Computed values

## Ba2S6SnZr (Pmn2_1, No. 31)
SevenNet-l3i5 (machine-learned potential) results
mean atomic volume: 26.6 Å³/atom

## C6H2B2Cl2Se4 (P-1, No. 2), 2 GPa
HSE06+D3 results
mean atomic volume: 17.0 Å³/atom

## In3PAs2 (Immm)
r2SCAN+D4 results
mean atomic volume: 21.9 Å³/atom

## SrCdH4F8 (F222)
r²SCAN results
mean atomic volume: 11.3 Å³/atom

## Mo2Si4TaTi (Pmm2, No. 25)
SevenNet-0 (machine-learned potential) results
mean atomic volume: 15.4 Å³/atom

## IMgSbTe2 (C2/m, No. 12)
r²SCAN results
mean atomic volume: 33.6 Å³/atom

## C14H14Cl2CdN2O (P-1, No. 2)
rVV10 results
mean atomic volume: 10.9 Å³/atom
observed: volume 11.64 Å³/atom (293 K, diffraction)

## α-lead(II) oxide (P4/nmm, No. 129), uniaxial strain ε = -1% along [100]
r2SCAN+rVV10 results
mean atomic volume: 19.8 Å³/atom
observed: unstrained PbO (P4/nmm): volume 19.68 Å³/atom (77 K, diffraction)

## C10H10Cl2CdN6O2 (P-1)
PET-OMat-S+D3(BJ) (machine-learned potential) results
mean atomic volume: 10.8 Å³/atom

## Ti4PdCu (P4/mmm)
r²SCAN results
mean atomic volume: 15.6 Å³/atom

## molybdenum diarsenide (C2/m, No. 12), (010) biaxial strain, ε = +1%
r²SCAN results
mean atomic volume: 17.2 Å³/atom
observed: unstrained MoAs2 (C2): volume 16.77 Å³/atom (diffraction)

## AlIn4N4Sb (R3m, No. 160), (0001) biaxial strain, ε = +2%
r²SCAN results
mean atomic volume: 18.0 Å³/atom

## barium metaphosphate (C2/c, No. 15)
SevenNet-0 (machine-learned potential) results
mean atomic volume: 13.2 Å³/atom
observed: BaP2O6 (P212121): volume 14.08 Å³/atom (diffraction)

## Cl2O (I4_1/amd, No. 141), 0.5 GPa
rev-vdW-DF2 results
mean atomic volume: 20.0 Å³/atom

## As3Ga2In4N3 (P-4m2, No. 115)
GGA-PBEsol results
mean atomic volume: 19.5 Å³/atom

## S2Se2TiW (P-6m2, No. 187), (0001) biaxial strain, ε = -2.4%
rev-vdW-DF2 results
mean atomic volume: 19.0 Å³/atom